Computed values

Crystal  Space group  Functional  Volume [Å³/atom]  lab value
Ti3O  P63/mmc  r2SCAN  13  Ti3O (P-31c): volume = 13.72 Å³/atom (diffraction)
TlAl3N4  Pmn21  r2SCAN  12  -
AgTa3O8  Ibam  r2SCAN  11  -
Ta8As3Se  P4mm  r2SCAN+rVV10  18  -
Cd(NH3)4C2O4  P-1  r2SCAN+rVV10  9  -
LiAlSi2N4  Pbca  r2SCAN  10  -
Y5Co4Al3  Pmc21  r2SCAN  20  -
Cu2ZnSnS4  I-42m  r2SCANh  20  Cu2ZnSnS4 (I-4): volume = 20.02 Å³/atom (293 K, diffraction)
rhodonite (MnSiO3)  P-1  r2SCAN+U  12  volume = 11.50 Å³/atom (diffraction)
Pd5Pt4Bi  I4/mmm  r2SCAN  16  -
Sr23SnSi8O40  P4  r2SCAN  15  -
SnNb2O4  Pmma  r2SCAN  14  -
Ni18ThO20  P4/nmm  r2SCAN+U  10  -
Na5Nd4Cu(BO3)6  Cm  r2SCAN  12  -
Mg3Co4ZnGe3Sb  P4/nmm  r2SCAN  16  -
TaVSi  P-62m  r2SCAN  15  -
tetragonal tungsten bronze K3W5O15  -  r2SCAN  13  -
YRh2  P63/mmc  r2SCAN  18  YRh2 (Fd-3m): volume = 17.56 Å³/atom (diffraction)
Ti3AlB3Sb  P-6m2  r2SCAN  14  -
CsH2S3  P1  r2SCAN+rVV10  25  -
SnGe2O6  P42/mnm  r2SCAN+rVV10  10  -
Li2In4GaAlSb4Te4  P-42m  r2SCAN+rVV10  32  -
Mn2Co3Pd7  P-3m1  r2SCAN  14  -
MoO3  P63  r2SCAN+U  15  MoO3 (Pnma): volume = 12.69 Å³/atom (diffraction)